trigonal BaRbSbCl<sub>6</sub> (P312, trigonal) by DFT (r2SCAN) (remark: without LO-TO splitting) => highest-frequency Γ mode without LO–TO splitting 241 cm⁻¹
2H-SiC (P63mc), +1.6% uniaxial strain along [1-100] by B1WC => theoretical minimum vertical band gap 4.916 eV; vs observed: unstrained SiC (3C, F-43m): smallest direct gap 6.0 eV (298 K)
rhombohedral BiInRb<sub>2</sub>Cl<sub>6</sub> (R3, rhombohedral) by CAM-B3LYP => theoretical band gap 5.84 eV
tetragonal HfBaN<sub>2</sub> (P4/nmm, tetragonal) by DFT (LDA) => theoretical minimum vertical band gap 1.145 eV; vs observed: smallest direct gap 2.18 eV (298 K, diffuse reflectance)
monoclinic GaGeTe (C2/m, monoclinic), under uniaxial strain of +2.25% in the [100] direction, other dimensions fixed by r2SCAN+rVV10 => theoretical minimum vertical band gap 0.250 eV
LaInS2 (R3m) by DFT (r2SCAN) => m<sub>h</sub>* (harmonic average over directions) 0.444 m₀
TeBr3 (Cm), at 1 GPa by DFT (LDA) => V/N 29.2 Å^3/atom
weberite Sr<sub>2</sub>Sb<sub>2</sub>O<sub>7</sub> by DFT (r2SCAN) => a-axis length 7.483 Å, unit-cell edge length b 10.40 Å, c-axis length 7.714 Å, calculated density 5.873 g/cc, avg. NN distance r<sub>NN</sub> 2.054 Å, distance from oxygen to the closest atom in its first coordination shell 1.931 Å; vs observed: a = 7.456, b = 10.371, c = 7.686 Å (powder, on the paper's own axes)
trigonal SnAlTe<sub>3</sub> (P-31m, trigonal), (0001) biaxial strain, ε = +1% by r2SCAN+rVV10 => lattice strain perpendicular to the (0001) planes -0.608 %
monoclinic Hg<sub>3</sub>NI<sub>3</sub> (Pm, monoclinic) by DFT-PBEsol => bulk modulus B 27 GPa
cubic AlTiHf<sub>2</sub> (Fm-3m, cubic) by DFT-PBEsol => calculated density 9.568 g/cc, avg. NN distance r<sub>NN</sub> 2.898 Å, a-axis length 6.693 Å, avg. NN distance at the Hf site (8 neighbors) 2.898 Å
monoclinic ordered In<sub>0.75</sub>Ga<sub>0.25</sub>P<sub>0.5</sub>Sb<sub>0.5</sub> (Cm, monoclinic), at 3 GPa by HSEsol => theoretical band gap 0.44 eV